CuAlW$_2$O$_8$ (copper aluminum tungsten oxide) in P2 / GGA-PBE / mean atomic volume 11 Å3/atom
Ge$_3$Sn$_3$N$_8$ in R$\bar{3}$m, (11$\bar{2}$0) plane strained biaxially by +2% / GGA-PBEsol / mean atomic volume 12 Å3/atom
InGa$_3$As$_4$ (indium gallium arsenide) in P$\bar{4}$3m, (001) plane strained biaxially by +2.4% / GFN1-xTB (tight binding) / mean atomic volume 25 Å3/atom
TaWAs$_2$Cl$_2$ in P$\bar{6}$m2, 6 GPa / optB88-vdW / mean atomic volume 18 Å3/atom
LiAgTa$_2$O$_6$ (lithium silver tantalum oxide) in R3 / GGA-PBEsol / mean atomic volume 11 Å3/atom
SnSi3O8 in P2/m, P2/m order / GGA-PBEsol / mean atomic volume 9 Å3/atom
tetradymite-type Sb$_2$SeTe$_2$ / MACE-MPA-0+D3(BJ) (machine-learned potential) / mean atomic volume 30 Å3/atom [experiment: volume = 30.32 Å³/atom (302 K, diffraction)]
MoSi$_2$C$_3$ in P3m1 / SevenNet-0 (machine-learned potential) / mean atomic volume 11 Å3/atom
TiVO4 in Pc, +1.5% uniaxial strain along [001] / GGA-PBE / mean atomic volume 10 Å3/atom
AgCuCr$_2$Se$_4$ (silver copper chromium selenide) in Cm / MACE-MPA-0 (machine-learned potential) / mean atomic volume 21 Å3/atom
Fe$_2$Ni$_3$Ag$_3$ intermetallic in P4mm / EAM (force field) (remark: doubtful: it relaxed to a cell whose proportions differ from the given one's by over 8%) / mean atomic volume 14 Å3/atom
BaPbTi$_2$O$_6$ (barium lead titanium oxide) in P4/mmm, 5 GPa / PET-OMAD-S (machine-learned potential) / mean atomic volume 12 Å3/atom